Simulation summary

With r²SCAN+rVV10 with HSE06 band edges, we obtain for a lithium interstitial (Li_i) in αII-VO(PO4) (defect formation energy minimized over growth conditions) a defect formation energy at the valence band maximum (q = +1) of -1.77 eV and a defect formation energy at the valence band maximum (q = 0) of 0.46 eV.

Calculations on the (010) surface of Ba2Cu(OH)6 (P21/c) (ending in H over half a plane of O4H2 and BaH, from the bulk band edges) with r²SCAN yield an E_vac − E_CBM of 2.7 eV.

With r²SCAN with HSE06 band edges, we obtain for P vacancy in Sr3Ga2P4 (C2/c) (site 8f at 0.16 0.08 0.58) (remark: further charges may be stable) a ZPL energy for hole capture by the 0 charge state of 0.90 eV, a Franck–Condon shift for hole capture at charge 0 of 0.36 eV, an average phonon energy for hole capture in charge state 0 of 25 meV, a lower bound on the HR factor for hole capture at charge 0 of 14.4, a classical barrier ΔE_b for non-radiative hole capture in the 0 charge state of 0.20 eV and a peak emission energy E_em for hole capture at charge 0 (if radiative) of 0.54 eV.

Calculations on a statistically disordered mixed crystal of GeS1−xSex (x = 0.896) (#62) with r²SCAN+rVV10 yield a mixing energy of 1.7 meV/atom, an Ω (regular solution model) of 0.036 eV per shared site, a density of 5.20 g cm⁻³ and an excess volume relative to Vegard's law of 0.3 %.

With HSE06, we obtain for Br migration by the interstitial mechanism in HfO2 (monoclinic, charge +1) (remark: this method missed its lab check) a (1 0 0) in-plane migration barrier of 1.69 eV.

With r²SCAN, we obtain for a (01-12)-oriented surface of GaZr2(PO4)3 (#167) (terminated by a half-occupied layer of GaO2 over PO2) a position of filled surface states above the valence band edge of 0.78 eV and a directionally averaged tensile surface stress of 1.1 N/m.

Calculations on a rhenium-for-molybdenum substitution (Re_Mo) in WMoS4 (#35) (defect formation energy minimized over growth conditions) with r²SCAN+rVV10 with HSE06 band edges yield a defect formation energy at the valence band maximum (q = +1) of -0.04 eV and a defect formation energy at the valence band maximum (q = 0) of 1.23 eV.

Calculations on a carbon-for-oxygen substitution (C_O) in ε-Ag2V4O11 (#12) (Wyck. 4i, x/a = 0.32, y/b = 0, z/c = 0.36) with HSE06 yield a (3+/4+) transition level above the valence band of 0.89 eV and a (3+/4+) transition level below the conduction band of 1.01 eV.

With r²SCAN, we obtain for a (001)-oriented surface of ZrTa3C4 (#139) (terminated by ZrTaC2 over Ta2C2) an electron work function of 3.2 eV.

With r²SCAN with HSE06 band edges, we obtain for a samarium-for-zinc substitution (Sm_Zn) in ZnTa2O6 (#136) (defect formation energy minimized over growth conditions) (remark: further charges may be stable) a defect formation energy at the valence band maximum (q = +1) of -1.59 eV.

Calculations on Ba2SnS4 (#14) with r²SCAN+rVV10 yield an atomic volume of 29 Å3/atom. Experiment gives Ba2SnS4 (Pna21) a volume of 29.54 Å³/atom (diffraction).

Calculations on the dilute limit of Nb doping in L10 NiCu with r²SCAN (remark: it replaces Cu; with a chemical potential of 0.0 eV for the replaced atom) yield a heat of solution with respect to the pure elemental solute of -1.31 eV.